Calculated properties

Task: estimate the HSE12s+SOC result for a (100)-oriented ordered SrSe0.8Te0.2 surface in I4/m (19.9 Å thick film).
Answer: calculated minimum direct energy gap 2.791 eV

Task: estimate the DFT (r2SCAN) result for ordered Mg0.25Zn0.75O in I4/mmm.
Answer: calculated minimum direct energy gap 3.384 eV
Experimentally, Mg0.25Zn0.75O (alloy, P63mc) has a band gap of 3.83 eV (film, optical absorption).

Task: estimate the optB86b-vdW result for a (110)-oriented CdGaNO surface in Pca21 (8.9 Å thick film).
Answer: calculated minimum direct energy gap 0.803 eV

Q: What does HSE12s+SOC give for a (100)-oriented ordered Ga0.2Al0.8P0.2As0.8 surface in Imm2 (8.0 Å thick film)?
A: The calculated minimum direct energy gap is 1.877 eV.

Q: What does hybrid DFT (HSE06) give for a (010) film of Ag2PdF4 (about 9 Å thick (on the ordered crystal's own axes), with Br for the outermost F)?
A: The calculated minimum direct energy gap is 2.737 eV.

Task: estimate the r²SCAN+SOC result for a (11-20)-oriented SrAuP surface in P-6m2 (8.6 Å thick film).
Answer: calculated minimum direct energy gap 0.539 eV

Q: What does DFT-LDA give for a (110)-oriented KVCl6 surface in F-43m (17.0 Å thick film)?
A: The calculated minimum direct energy gap is 0.811 eV.

Task: estimate the TM result for HgP2 in P63/mmc (remark: doubtful: the gap is so narrow that the bands may be crossed or inverted).
Answer: calculated minimum direct energy gap 0.124 eV

Q: What does HSE06+D3(BJ) give for Bi2Sb4Se4Te5 in Cm?
A: The calculated minimum direct energy gap is 0.347 eV.

Task: estimate the DFT-LDA result for BiSb3Se4Te2 in Cm.
Answer: calculated minimum direct energy gap 0.401 eV

Q: What does hybrid DFT (HSE06) give for the (100) surface of Hg2SeTe in P-4m2 (11.2 Å film)?
A: The calculated minimum direct energy gap is 0.886 eV.

Q: What does hybrid DFT (HSE06) give for the (001) surface of SrPb2F6 in Immm (12.4 Å film)?
A: The calculated minimum direct energy gap is 6.071 eV.

Q: What does HSE12 give for a sheet of Ti2PdS6 in P-1 (3 layers)?
A: The calculated minimum direct energy gap is 1.638 eV.

Q: What does r²SCAN+D3(BJ) give for the (100) surface of MgSO4 in I-4 (5.2 Å film)?
A: The calculated minimum direct energy gap is 6.347 eV.

Task: estimate the HISS result for a (010) film of RbAg2Cl3 (~8 Å thick, indexed on the ordered crystal's axes, outermost Ag replaced by Na).
Answer: calculated minimum direct energy gap 5.200 eV

Q: What does DFT (PBEsol) give for a (010)-oriented perovskite bismuth indate surface in Pna21 (11.3 Å thick film)?
A: The calculated minimum direct energy gap is 2.555 eV.

Task: estimate the hybrid DFT (HSE06) result for a (11-20)-oriented ordered Li3As0.5Sb0.5 surface in P-6m2 (4.5 Å thick film).
Answer: calculated minimum direct energy gap 1.472 eV

Q: What does hybrid DFT (HSE06) give for a (010)-oriented ordered In0.25Al0.75P0.75As0.25 surface in Cm (7.9 Å thick film)?
A: The calculated minimum direct energy gap is 2.295 eV.

Q: What does N12-SX give for Fr2KAlCl6 in Fm-3m?
A: The calculated minimum direct energy gap is 6.108 eV.

Task: estimate the BLYP result for the (110) surface of AgAlO2 in I-42d (8.7 Å film).
Answer: calculated minimum direct energy gap 1.340 eV

Task: estimate the rSCAN result for a (11-20)-oriented Pb4GeTe5 surface in R-3m (8.9 Å thick film).
Answer: calculated minimum direct energy gap 1.065 eV

Task: estimate the hybrid DFT (HSE06) result for a (100)-oriented tritin tetroxide surface in Pbam (7.3 Å thick film).
Answer: calculated minimum direct energy gap 1.728 eV

Q: What does HISS give for the (001) surface of MgNb2S4 in Pnnm (5.0 Å film)?
A: The calculated minimum direct energy gap is 0.803 eV.

Task: estimate the PBEsol+D3 result for a (010)-oriented SrAu2SnS4 surface in I222 (19.0 Å thick film).
Answer: calculated minimum direct energy gap 1.252 eV

Task: estimate the TASK result for a (001)-oriented ordered Rb0.5Li0.5Br surface in P4/nmm (9.6 Å thick film) (remark: doubtful: the result may have an error that comes from the set-up or the analysis).
Answer: calculated minimum direct energy gap 6.543 eV

Q: What does hybrid DFT (HSE06) give for a (11-20)-oriented CuGePSe surface in R3m (9.6 Å thick film)?
A: The calculated minimum direct energy gap is 0.789 eV.

Task: estimate the r²SCAN+D3(BJ)-ATM result for a (010)-oriented Rb2PdO2 surface in Immm (12.3 Å thick film).
Answer: calculated minimum direct energy gap 1.190 eV

Q: What does DFT (r2SCAN) give for the (101) surface of LaZnPO in P4/nmm (7.3 Å film)?
A: The calculated minimum direct energy gap is 1.444 eV.
In the lab, bulk LaZnPO (P4/nmm) shows a band gap of 1.5 eV (approximate).

Task: estimate the rev-vdW-DF2 result for a (010)-oriented InGaNAs surface in Cm (3.7 Å thick film).
Answer: calculated minimum direct energy gap 1.526 eV

Task: estimate the WC result for a (010)-oriented Ga2Al2NP3 surface in Cm (9.1 Å thick film).
Answer: calculated minimum direct energy gap 1.119 eV

Q: What does HSE03 give for a (11-20)-oriented MgSn4Te5 surface in R-3m (4.4 Å thick film)?
A: The calculated minimum direct energy gap is 1.639 eV.

Task: estimate the sX-LDA result for a (001)-oriented GeSi2 surface in Pmna (5.5-Å-thick slab passivated with hydrogen).
Answer: calculated minimum direct energy gap 2.191 eV